Q: What does MACE-MPA-0 (machine-learned potential) give for As4 Cs1 K1 Na10 in #12?
A: The volume is 32.5 Å³/atom.

Task: estimate the MACE-MPA-0 (machine-learned potential) result for alpha-Ga₂O₃ in #167.
Answer: volume 10.0 Å³/atom
As measured, Ga2O3 (C2/m) has a volume of 10.44 Å³/atom (273 K, diffraction).

Q: What does r2SCAN give for N2 O3 Sc6 in #12?
A: The volume is 12.3 Å³/atom.

Task: estimate the PBEsol result for Sb1 Sc2 Se1 in #187.
Answer: volume 22.5 Å³/atom

Task: estimate the r2SCAN result for Al8 Rh1 Ru3 in #71.
Answer: volume 13.8 Å³/atom

Q: What does HSE06 give for As4 La1 Sc3 Te4 in #6?
A: The volume is 23.8 Å³/atom.

Q: What does PBEsol give for Cd1 N2 Si1 in #33?
A: The volume is 11.8 Å³/atom.

Q: What does SevenNet-l3i5 (machine-learned potential) give for Hf5CoZn4 in P4/mmm (remark: doubtful: it relaxed to a cell whose proportions differ from the given one's by over 8%)?
A: The volume is 17.5 Å³/atom.

Task: estimate the PBEsol result for Hf1 Mg3 Ni3 Zr2 in #38.
Answer: volume 16.7 Å³/atom

Task: estimate the r2SCAN result for Ag1 Cu2 La8 in #12.
Answer: volume 30.7 Å³/atom

Q: What does r2SCAN give for NbRh2Zn in I4/mmm?
A: The volume is 14.6 Å³/atom.

Task: estimate the PBEsol result for P2 Si2 Ta1 V1 in #99.
Answer: volume 13.9 Å³/atom

Q: What does PBEsol give for MgSc2Hf in R-3m?
A: The volume is 22.7 Å³/atom.

Q: What does r2SCAN give for Pd2MgAl in P4/mmm?
A: The volume is 14.8 Å³/atom.

Task: estimate the PET-OMat-S (machine-learned potential) result for Al2 Ni4 Sc1 Ti1 in #123.
Answer: volume 13.3 Å³/atom

Task: estimate the PBEsol result for Zn5Pb3Si4 in P-43m.
Answer: volume 21.4 Å³/atom

Task: estimate the r2SCAN result for In1 Yb1 in #221.
Answer: volume 26.7 Å³/atom
Experimentally, it has a volume of 27.60 Å³/atom (diffraction).

Q: What does HSE06 give for Sc3CoAg2 in Cmmm?
A: The volume is 18.4 Å³/atom.

Task: estimate the PBEsol result for Ba1 In3 Pt1 in #129.
Answer: volume 26.3 Å³/atom

Task: estimate the PBEsol result for Mg2 O4 Zr1 in #12.
Answer: volume 12.9 Å³/atom

Task: estimate the OFR2 result for Al1 Ir1 Pd1 Zr1 in #216.
Answer: volume 16.0 Å³/atom

Q: What does PBEsol give for Al3 Cu4 Ir3 in #10?
A: The volume is 13.5 Å³/atom.

Q: What does PBEsol give for Ba2 F6 Mg1 in #139?
A: The volume is 14.6 Å³/atom.

Q: What does SevenNet-l3i5 (machine-learned potential) give for OsBiSe in P21/c?
A: The volume is 21.8 Å³/atom.